DFT results

According to optB88-vdW, substitutional indium on the tin site (site 2 of 2) in Sn2SiGe3 (space group No. 156) (site fraction 1/8) has a near-Fermi-level density of states (DOS, window half-width ≈ 0.4 eV) of 0.139 states/eV per atom. According to PBE+D3(BJ), a neutral missing selenium atom (next to 3 Sn) in tin platinum selenide SnPtSe4 (space group No. 164) (24-atom simulation cell) (remark: doubtful: it relaxed to a cell whose proportions differ from the given one's by over 8%) has a near-Fermi-level density of states (DOS, window half-width ≈ 0.4 eV) of 0.257 states/eV per atom. According to PBE, the (100) face of SnGe4Si (space group No. 44) (hydrogen-terminated film, 4.1 Å thick) has a CBM depth below vacuum of 3.36 eV. When HgTe (F-43m) is measured, the shear modulus is 14.6 GPa (290 K, Hill average from single-crystal stiffnesses), the Young's modulus is 39.4 GPa (290 K, Hill average from single-crystal stiffnesses), the C11 is 54.8 GPa (zincblende, 290 K), the C12 is 36.6 GPa (zinc blende, 300 K), the C44 is 20.4 GPa (single crystal, 290 K) and the Poisson's ratio is 0.344 (isotropic average of measured elastic constants). At the r2SCAN level, zinc-blende mercuric telluride (remark: doubtful: the k-mesh, or the interpolation on it, may be too coarse) shows a G_H of 9.91 GPa, a Hill-averaged Young's modulus of 27.46 GPa, a c11 of 47.01 GPa, a c12 of 36.62 GPa, a c44 of 15.23 GPa and a Poisson's ratio (Hill) of 0.386. According to SevenNet-0+D3(BJ) (machine-learned potential), Ge substituting for Ga (site 2 of 2) in gamma-GaSe (space group R3m) (1 in 14) has a substitution energy of 0.50 eV. According to r2SCAN+D3(BJ), a neutral O interstitial in Ti3WSi8 (space group C2) (36-atom cell) has a near-Fermi-level density of states (DOS, window half-width ≈ 0.4 eV) of 0.346 states/eV per atom. At the PBEsol level, W2Ta2CN3 (space group No. 156) shows a minimum optical phonon frequency ω_min at the Γ point (imaginary modes negative) of 95.69 1/cm. At the PBE level, a neutral H interstitial in rock-salt BaSe (space group Fm-3m) (32-atom cell, Se-rich) (remark: doubtful: it includes the strain energy of another functional's geometry) shows a formation energy E_f of 1.74 eV. At the PBEsol level, the (110) surface of In2O3 (space group C2/m) (9.5 Å film) shows an average distance from each atom to its closest neighbor of 2.039 Å, a slab thickness d between the centres of the outermost atoms of 8.883 Å and a minimum distance between any two atoms of 1.978 Å. According to PET-MAD-S 1.6 (machine-learned potential), Pb substituting for Ga (site 1 of 3) in Ti4Ga3Al (space group Pmmm) (1 in 12) has a substitution energy of 1.55 eV. At the HSE06 level, an atomically thin sheet of BiSnSbTe4 (space group No. 160) (2L) (remark: doubtful) shows a valence band maximum below the vacuum level of 4.95 eV. When undoped ZnS (β, F-43m) is measured, the band gap is 3.6 eV (0 K). According to r2SCAN, a neutral S vacancy (site 3 of 5) in ZnS (space group Cm) (30-atom cell) has a calculated width of the largest electronic gap close to E_F of 2.550 eV and a calculated HOMO-LUMO energy gap ΔE_HL of 2.550 eV. At the SevenNet-l3i5 (machine-learned potential) level, the sodium lithium gallium telluride NaLiGa2Te4 (space group No. 82) shows an average volume per atom of 33.2 Å^3/atom. As measured, unstrained VOCl (Pmmn) has a band gap of 2.0 eV. As measured, unstrained VOCl (orthorhombic, Pmmn) has an ordered moment of 1.48 μB (for V, 4 K). According to PBE0, VOCl (space group Pmmn) (under +1.5% of biaxial strain in the (001) plane) has a calculated width of the largest electronic gap close to E_F of 3.321 eV, a calculated HOMO-LUMO energy gap ΔE_HL of 3.321 eV and a highest spin moment of any atom of 1.876 μB. According to PET-MAD-S 1.6+D3(BJ) (machine-learned potential), GaInSeTe (space group No. 156) has a c44 of 10.01 GPa. At the PBEsol level, the (101) surface of tetragonal WSi2 (space group I4/mmm) (14.8 Å film) shows an average distance from each atom to its closest neighbor of 2.568 Å, a slab thickness d between the centres of the outermost atoms of 13.65 Å and a minimum distance between any two atoms of 2.530 Å. According to HSE06@PBE, Mg2SnSiN4 (space group I-4) has a calculated width of the largest electronic gap close to E_F of 3.547 eV and a calculated HOMO-LUMO energy gap ΔE_HL of 3.547 eV. According to AM05, ordered Ta0.75Nb0.25N (space group No. 5) has a directional harmonic mean hole mass ⟨1/m_h*⟩⁻¹ of 0.162 m0 and an energy of mixing ΔE_mix (reference states: NbN and TaN, both in space group I41md) of -2.717 meV atom⁻¹. At the PBEsol level, a (010) surface slab of palladium nickel silicide PdNiSi2 (ca. 11 Å thick, in the ordered crystal's own setting, outermost Si sites occupied by Ge) shows a calculated energy band gap of 0.00 eV. According to PBEsol, the (001) face of C11b molybdenum disilicide (15.7-Å-thick slab) has an average distance from each atom to its closest neighbor of 2.559 Å, a slab thickness d between the centres of the outermost atoms of 14.14 Å and a minimum distance between any two atoms of 2.503 Å. According to PBE, the (010) face of In4P2AsSb (space group No. 8) (4.4-Å-thick slab) has an average distance from each atom to its closest neighbor of 2.575 Å, a slab thickness d between the centres of the outermost atoms of 3.471 Å and a minimum distance between any two atoms of 2.514 Å. According to PBEsol, the (100) face of Fe-Co compound Fe3Co (space group No. 51) (4.0-Å-thick slab) has a total magnetic moment per atom of 2.44 μB per atom. As measured, Cu2O (cuprite, Pn-3m) has an electron affinity of 3.1 eV (300 K, approximate value). At the LDA+U level, the (111) surface of Cu2O (space group Pn-3m) (7.3 Å film) shows a CBM depth below vacuum of 4.55 eV. When GaP (F-43m) is measured, the ionisation energy is 6.01 eV. According to HSE06@PBE, the (10-10) face of wurtzite gallium(III) phosphide (10.0-Å-thick slab) has a valence band maximum below the vacuum level of 5.66 eV.